At the GLLB-SC level, Br3Se in Cm shows a computed smallest valence-to-conduction band gap at the same k-point of 2.774 eV.
According to HISS, As2TaW in Imm2 has a density of electronic states g(E) within roughly 0.2 eV on either side of the Fermi level of 0.321 states/eV per atom.
According to r²SCAN, Al2BP4Y in Imm2 has a volume of 20 Å3/atom.
According to HSE06, HgP4TeTl4 in R3m has a computed band gap of 0.0 eV.
Measurements on TaC (Fm-3m) find a bulk modulus of 330 GPa (298 K, isothermal). At the GGA-PBEsol level, B1 tantalum(IV) carbide shows a bulk modulus K of 346 GPa.
At the GGA-PBEsol level, Au3CrPd4 in I4/mmm (spins alternating (101) planes) shows a density of electronic states g(E) within roughly 0.4 eV on either side of the Fermi level of 0.874 states/eV per atom, a max. atomic spin moment ms of 3.043 μ_B and an energy difference ΔE relative to the ferromagnetically initialised solution of 13.72 meV per Cr atom.
According to HSE06, Ca2CN2H2 in P-3m1 has a volume of 14 Å3/atom.
According to r²SCAN+rVV10, Mn4PdPtNi4 in P4/m has a volume of 13 Å3/atom.
At the r²SCAN+D3(BJ) level, C10H6F6N2O2 in P-1 (remark: doubtful: it includes the strain energy of another functional's geometry) shows an E_form of -0.8 eV per atom.
According to HSE06, Br3Cl2GeIK2 in Cm has a computed band gap of 1.8 eV.
According to HSE06, CoSn4 in P4/nbm (+0.5% biaxial strain in the (001) plane) has a computed band gap of 0.0 eV.
According to EV93, ordered Al0.25Ga0.75SBr in Cm (remark: doubtful) has a hole conductivity effective mass (directional harmonic mean) of 1.393 m_0.
According to SevenNet-0 (machine-learned potential), Ag3Al2Sr in P6/mmm has a Hill-averaged shear modulus GH of 19.29 GPa, a Hill Young's modulus EH of 52.25 GPa, a second-order elastic constant C11 of 75.06 GPa, a second-order elastic constant C12 of 41.09 GPa, a second-order elastic constant C13 of 53.99 GPa and a second-order elastic constant C33 of 108.6 GPa.
At the MACE-MPA-0 (machine-learned potential) level, CdPbSe3Sn2Te in Fmmm shows a highest zone-center phonon frequency of the computed cell of 137.6 cm⁻¹ and a configurational energy (Pmmm ordering taken as zero) of -0.239 meV/atom.
At the HSE06 level, O3-NaO2Sc shows a computed smallest valence-to-conduction band gap at the same k-point of 6.553 eV and a hole conductivity effective mass (directional harmonic mean) of 0.972 m_0.
At the rMS-RPBEl level, NiPdPtSi2 in Pmc21 (+2.4% biaxial strain in the (100) plane) shows a density of electronic states g(E) within roughly 0.2 eV on either side of the Fermi level of 0.204 states/eV per atom.
At the PET-MAD-S 1.6 (machine-learned potential) level, Y4Ag3Zn in P4/mmm shows a second-order elastic constant C44 of 34.82 GPa, a ν_VRH of 0.305, a longitudinal wave velocity of the polycrystalline aggregate of 4.002 km s⁻¹, a transverse wave speed cT in a polycrystalline solid of 2.121 km s⁻¹ and a Debye temperature (elastic) of 245.9 K.
According to HISS, FePdPt6 in Pmm2 (on the lattice of FeCo6Pd) has a computed band gap of 0.0 eV.
According to HSE06, CoCu3Sn4 in P-3m1 has a bulk modulus K of 93 GPa.
According to HSE12, Ga5Al3Se5S3 in P3m1 has a computed smallest valence-to-conduction band gap at the same k-point of 2.624 eV.
At the HSE06 level, In2SSn in I-42d (+4.5% biaxial strain in the (001) plane, other dimensions held) shows a computed band gap of 0.0 eV.
According to LDA, ordered Mg0.25Cd0.25Zn0.5O in P3m1 has a volume of 13 Å3/atom.
According to MACE-MPA-0+D3(BJ) (machine-learned potential), B4CCl6O in R3m (at 1.5 GPa) (remark: without LO-TO splitting) has a highest optical phonon frequency at Γ of 2139 cm⁻¹.
According to DD-r²SCANH, C4H12CuN2O4 in P21/c (at 1 GPa) has a computed band gap of 6.9 eV.
At the r²SCAN level, NdO6RuSr2 in Fm-3m (remark: doubtful) shows a total magnetic moment per atom of 0.0 μ_B/atom.
Experiment gives C17H22B10 (P-1) at ambient pressure a volume of 9.63 Å³/atom (293 K, diffraction). According to optPBE-vdW, C17H22B10 in P-1 (at 1.5 GPa) has a volume of 9 Å3/atom.
According to optPBE-vdW, AuRh in I41/amd (on the lattice of RhNi) has a density of electronic states g(E) within roughly 0.2 eV on either side of the Fermi level of 1.454 states/eV per atom and a mean Fermi velocity ⟨vF⟩ of 2.987 10⁵ m/s.
According to GGA-PBEsol, ordered Cu2HgSi0.5Ge0.5S2Se2 in P1 (at 2 GPa) has a volume of 20 Å3/atom.
At the MS-PBEl level, Sc4Sb2PSe in P4/mmm shows an E_form of -1.2 eV per atom.
According to r²SCAN+SOC, weberite-type La3NbO7 in Pnma (-1.2% biaxial strain in the (100) plane) has a hole conductivity effective mass (directional harmonic mean) of 2.360 m_0.
At the r²SCAN level, CdY in Pm-3m (on the lattice of ZnY) shows a bulk modulus K of 107 GPa.
When Bi2HgS4 (C2/m) is measured, the band gap is 1.41 eV (powder, diffuse reflectance). According to optB88-vdW, grumiplucite (Bi2HgS4) has a computed band gap of 1.2 eV.